We ran HSE06 on Sn substituting for Te in MgTe [F-43m] (1 in 27) (remark: doubtful: the run may have ended in a false, metastable or unconverged electronic or spin state) and found that its theoretical widest band gap in the vicinity of the Fermi level is 0.989 eV. Experimentally, undoped MgTe (F-43m) has a band gap of 3.6 eV.

We ran TASK on the (100) surface plane of CaTi₂Ir₂ [I4/mmm, tetragonal] (8.4 Å film) and found that its theoretical band-gap energy is 0.00 eV.

We ran r2SCAN on the (101̄0) surface plane of β-tellurium(VI) oxide (7.2 Å film) and found that its E_surf is 1.46 J/m².

When a neutral S interstitial in Y2MnZrS6 [R3] (30-atom cell) is calculated with r2SCAN, the maximum atomic displacement in the host lattice is 0.749 Å.

We ran BEEF-vdW on the (010) surface plane of CdZn₃S₃Te [Cm, monoclinic] (9.9 Å film) and found that its E_vac − E_CBM is 4.03 eV.

We ran PBEsol on a neutral tellurium-site vacancy (site 5 of 5) in MgZn₅SeTe₅ [P3m1, trigonal] (36-atom cell, from the pure elements) and found that its defect formation enthalpy ΔH_f is 3.21 eV.

We ran r2SCAN on the (110) surface plane of MnCo₃Al₄ [P4/mmm, tetragonal] (8.0 Å film) (remark: doubtful) and found that its workfunction is 4.81 eV.

When Hf₂CuZn₆ [P3̄m1, trigonal] is calculated with r2SCAN, the V/N is 15.4 Å^3/atom.